DFT results

When TaMoN₂ (space group P-6m2) is calculated with DFT-PBE, the atomic volume is 11 Å³/atom. We ran PET-OMAD-S+D3(BJ) (machine-learned potential) on NaLiTaNbO₆ (space group R3) ((0001) biaxial strain, ε = -0.8%) and found that its atomic volume is 11 Å³/atom. When In2GaAs3 (space group P3m1) (+3% biaxial strain in the (0001) plane) is calculated with DFT-PBEsol, the atomic volume is 27 Å³/atom. When HfPtSiP (space group P4/nmm) is calculated with DFT-PBEsol, the atomic volume is 16 Å³/atom. We ran MACE-MPA-0 (machine-learned potential) on AuCu3-type YIn₃ and found that its atomic volume is 25 Å³/atom. When it is measured, the volume is 24.33 Å³/atom (diffraction). When LiC (space group Immm) ((100) biaxial strain, ε = -1.5%) is calculated with DFT-PBE, the atomic volume is 11 Å³/atom. As measured, unstrained LiC (Immm) has a volume of 11.99 Å³/atom (diffraction). When CdHgZn₂S₄ (space group P3m1) is calculated with DFT (LDA), the atomic volume is 21 Å³/atom. When Cu3PdN (space group Pm-3m) (+3% biaxial strain in the (110) plane) is calculated with SevenNet-l3i5 (machine-learned potential), the atomic volume is 12 Å³/atom. When Al4P3As (space group Amm2) is calculated with DFT-PBEsol, the atomic volume is 21 Å³/atom. We ran SevenNet-l3i5 (machine-learned potential) on MgFeO₃ (space group R-3) ((0001) biaxial strain, ε = -2%) and found that its atomic volume is 10 Å³/atom. When SrZn₂Sb₂ (space group P-3m1) (uniaxial [11-20] strain of -1.5%) is calculated with SevenNet-l3i5 (machine-learned potential), the atomic volume is 28 Å³/atom. Measurements on unstrained SrZn2Sb2 (P-3m1) find a volume of 27.06 Å³/atom (diffraction). When Ti₂Si₃C₃Sn₂ (space group R3m) is calculated with PET-OMat-S (machine-learned potential), the atomic volume is 16 Å³/atom. When Ti₄VCN₄ (space group R3m) (uniaxial [0001] strain of -1%) is calculated with MACE-MPA-0 (machine-learned potential), the atomic volume is 9 Å³/atom. We ran MACE-MPA-0 (machine-learned potential) on SrSc₂PbO₆ (space group P4/mmm) and found that its atomic volume is 14 Å³/atom. When In3Ga2AlN6 (space group Cm) (+1% uniaxial strain along [001]) is calculated with SevenNet-0 (machine-learned potential), the atomic volume is 14 Å³/atom. When Ru₂GeSi (space group P2₁) (uniaxial [010] strain of -0.75%) is calculated with DFT-PBE, the atomic volume is 14 Å³/atom. We ran DFT-PBE on K₂Mn₂O₃ (space group P2₁/c) ((100) biaxial strain, ε = -0.75%) and found that its atomic volume is 16 Å³/atom. When InGaPAs (space group R3m) (uniaxial [11-20] strain of +0.75%) is calculated with DFT-PBE, the atomic volume is 25 Å³/atom. We ran TPSS on HgZnSeTe (space group R3m) and found that its atomic volume is 29 Å³/atom. When In₅AlN₆ (space group P31m) is calculated with DFT-r2SCAN, the atomic volume is 15 Å³/atom. We ran DFT-PBEsol on InGa₅N₆ (space group Cm) ((001) biaxial strain, ε = +1%) and found that its atomic volume is 12 Å³/atom. We ran DFT-PBE on Sc₃Ge₂Cl (space group P-3m1) and found that its atomic volume is 22 Å³/atom. We ran DFT-r2SCAN on Li6ZnS4 (space group P63mc) and found that its atomic volume is 16 Å³/atom. When Hf₆BSnSi (space group P-6) is calculated with PET-OMat-S (machine-learned potential), the atomic volume is 19 Å³/atom.